Calculated properties

DFT (PBEsol) run on LiFeO2 (C2/m) finished: volume per atom = 8.5 Å³/atom
DFT (PBEsol) run on Ni4AlSi (#187) finished: volume per atom = 10.9 Å³/atom
CHGNet 0.3.0 (machine-learned potential) run on LiGaGe (P63mc), +1% biaxial strain in the (0001) plane finished: volume per atom = 18.5 Å³/atom; vs lab value: unstrained LiGaGe (P63mc): volume = 17.07 Å³/atom (diffraction)
optB88-vdW run on SnSSe (#164) finished: volume per atom = 25.4 Å³/atom
BLYP run on MgZnO2 (#166), -1.5% biaxial strain parallel to (0001) finished: volume per atom = 10.0 Å³/atom
DFT (PBEsol) run on niobium dioxide (#88), -1.5% biaxial strain parallel to (001) finished: volume per atom = 11.3 Å³/atom
DFT (PBE) run on TbFeP2 (#129) finished: volume per atom = 16.5 Å³/atom
MACE-MPA-0+D3(BJ) (machine-learned potential) run on HfZrTi2O8 (#25) finished: volume per atom = 10.6 Å³/atom
revPBE run on Pt2PdRuSi4 (#6) finished: volume per atom = 15.1 Å³/atom
PET-OMat-S (machine-learned potential) run on Hf2PdPtGeSi (#25) finished: volume per atom = 19.1 Å³/atom
MACE-MPA-0 (machine-learned potential) run on LiPdSn2 (#225) finished: volume per atom = 19.8 Å³/atom
SevenNet-l3i5 (machine-learned potential) run on FeCoSn2 (P21) finished: volume per atom = 16.2 Å³/atom